* hafnium diselenide, P<sub>Se</sub> defect in a sheet, biaxial strain ε<sub>∥</sub> = -0.8%, P doping level 4.17%: PBEsol workfunction 5.9 eV
* Li4TeSeO8 (space group Amm2): PBEsol theoretical density 3.758 g/cm^3, avg. NN distance r<sub>NN</sub> 1.813 Å, a 6.274 Å, length of lattice vector b 5.839 Å, lattice parameter c 8.742 Å, Se–neighbour distance averaged over the 4 closest atoms 1.672 Å
* barium monosilicide (100) (space group Cmcm, No. 63), slab thickness = 12.3 Å: BLYP workfunction 1.4 eV
* Ge2 O6 Ti1 (space group C222, No. 21): PBE maximum zone-centre vibrational frequency of the computational cell 969.8 1/cm
* Ag1 Au5 (110) (space group C2/m, No. 12), slab thickness = 5.4 Å: PBEsol specific surface energy 1.3 J m⁻²
* lanthanum metaphosphate (space group C222<sub>1</sub>, No. 20), neutral V<sub>O</sub> defect (site 4 of 5), relative to the pure elements, supercell of 26 atoms: MACE-MPA-0 (machine-learned potential) defect formation energy 4.5 eV
* Ag1 Al3 Ta1 Ti1 (010) (space group Amm2, No. 38), slab thickness = 4.0 Å: PBE avg. NN distance r<sub>NN</sub> 2.736 Å, film thickness (nucleus to nucleus) 2.369 Å, closest atom–atom distance 2.663 Å
* titanium monosilicide (100) (space group Cmmm, No. 65), slab thickness = 5.4 Å: PBEsol average DOS within approximately ±0.2 eV of the Fermi level 0.918 states/eV per atom
* Co1 Mn1 P1 (010) (space group Pnma, No. 62), slab thickness = 5.2 Å: PBE avg. NN distance r<sub>NN</sub> 2.242 Å, film thickness (nucleus to nucleus) 3.598 Å, closest atom–atom distance 2.150 Å
* Si8 Ti3 Zr1 (space group Cm, No. 8), neutral Si<sub>Ti</sub> defect (site 1 of 2), supercell size: 24 atoms: revPBE average DOS within approximately ±0.4 eV of the Fermi level 0.306 states/eV per atom
* ThOS (space group P4/nmm), (100) surface, 3.9 Å film: TPSS computed band gap 3.5 eV [observed: bulk ThOS (P4/nmm): band gap 2.22 eV (single crystal, single-crystal optical absorption)]
* thorium hexaboride (space group Pm-3m, No. 221), Hf<sub>Th</sub> defect, 1/4 substitution: LDA+SOC average DOS within approximately ±0.4 eV of the Fermi level 0.235 states/eV per atom
* C5 Si4 Sn1 (space group P3m1, No. 156), B<sub>C</sub> defect (site 1 of 5), 20% B-doped: PBE (remark: doubtful) total spin magnetic moment of the cell 0.319 μB, maximum site-projected spin moment 0.091 μB
* C1 Fe1 Ru1 Te1 (space group Pmn2<sub>1</sub>, No. 31), free-standing 2D crystal, layer number N = 1: PBE+D3(BJ) avg. NN distance r<sub>NN</sub> 2.177 Å, out-of-plane distance between the outermost atoms 5.818 Å, a 2.951 Å, length of lattice vector b 5.221 Å
* Be1 S1 Se2 Zn2 (11-20) (space group P3m1, No. 156), slab thickness = 7.6 Å: HSE06 computed band gap 3.6 eV
* Zr3CN2 (space group P-3m1), Ta substituting for Zr (next to 6 N), 8.33% Ta: r2SCAN average DOS within approximately ±0.4 eV of the Fermi level 0.290 states/eV per atom
* YPtSb (space group F-43m), neutral Pt vacancy, 48-atom cell: HSE06 computed largest eigenvalue gap in the neighborhood of the Fermi level 0.525 eV, computed E<sub>gap</sub> (HOMO-LUMO) 0.525 eV [observed: undoped YPtSb (F-43m): band gap 0.16 eV (high-temperature resistivity)]
* B2 Ba1 Cu1 O5 (space group C2, No. 5), neutral H<sub>i</sub> defect, supercell size: 27 atoms: PBE maximum site-projected spin moment 0.520 μB
* Ge1 Pd6 Si2 (space group P3, No. 143), Al<sub>Si</sub> defect (site 1 of 2), 1/6 substitution: PBE a 6.666 Å, lattice parameter c 3.465 Å, mean distance between the dopant and its 9 nearest neighbours 2.614 Å, atomic volume change ΔΩ/Ω<sub>0</sub> 0.360 %
* monoclinic KO<sub>3</sub>Cl (010), slab thickness = 16.8 Å: PBE+D3 specific surface energy 0.3 J m⁻²
* AlB2-type chromium diboride (11-20), slab thickness = 4.4 Å: PBEsol magnetic moment 0.1 Bohr magnetons per atom
* Cd3 Hg2 S3 Se2 (11-20) (space group R3m, No. 160), slab thickness = 8.6 Å: r2SCAN avg. NN distance r<sub>NN</sub> 2.514 Å, film thickness (nucleus to nucleus) 7.085 Å, closest atom–atom distance 2.465 Å
* As3 Ga4 In2 P3 (space group P1, No. 1), Si<sub>In</sub> defect (next to 1 As and 3 P), 1/6 substitution: r2SCAN a 6.932 Å, length of lattice vector b 6.956 Å, lattice parameter c 7.006 Å, mean distance between the dopant and its 4 nearest neighbours 2.369 Å, atomic volume change ΔΩ/Ω<sub>0</sub> -0.945 %
* Cd3 Pd1 (space group Pm-3m, No. 221), Pt<sub>Pd</sub> defect, 1/8 substitution: PBEsol average DOS within approximately ±0.4 eV of the Fermi level 0.324 states/eV per atom
* RuCo3Ni2 (space group P3m1): PET-OMat-S (machine-learned potential) (remark: without LO-TO splitting) highest-frequency Γ mode without LO–TO splitting 284 1/cm
* Al1 Co1 Cu1 (space group F-43m, No. 216): EAM (force field) modulus of rigidity (Hill average) 4.50 GPa, Hill Young's modulus E<sub>H</sub> 13.34 GPa, single-crystal elastic constant C11 126.8 GPa, single-crystal elastic constant C12 106.6 GPa, single-crystal elastic constant C44 2.44 GPa, Hill-averaged Poisson ratio 0.480
* barium peroxide (space group Pnma, No. 62), neutral V<sub>O</sub> defect (site 1 of 2), supercell size: 24 atoms: r2SCAN average outward relaxation of the first-neighbor shell around the defect -1.107 Å, maximum atomic displacement in the host lattice 1.123 Å
* C2 I2 La1 Y1 (space group Cm, No. 8), free-standing 2D crystal, layer number N = 1: LDA (remark: doubtful) workfunction 4.8 eV
* TiSnSSe3 (space group Pm), sheet, 2 layers: PBE average DOS within approximately ±0.2 eV of the Fermi level 0.217 states/eV per atom
* 211 MAX phase Nb<sub>2</sub>AlC, neutral V<sub>C</sub> defect, supercell size: 32 atoms: r2SCAN average outward relaxation of the first-neighbor shell around the defect 0.010 Å, maximum atomic displacement in the host lattice 0.021 Å
* indium (110) (space group Im-3m, No. 229), slab thickness = 10.5 Å: PW91 (remark: doubtful: it includes the strain energy of another functional's geometry) specific surface energy 0.2 J m⁻² [observed: In (I4/mmm): mean surface energy 0.6 J/m²]
* γ-silicon nitride: r2SCAN computed largest eigenvalue gap in the neighborhood of the Fermi level 3.926 eV, computed E<sub>gap</sub> (HOMO-LUMO) 3.926 eV [observed: band gap 5.05 eV]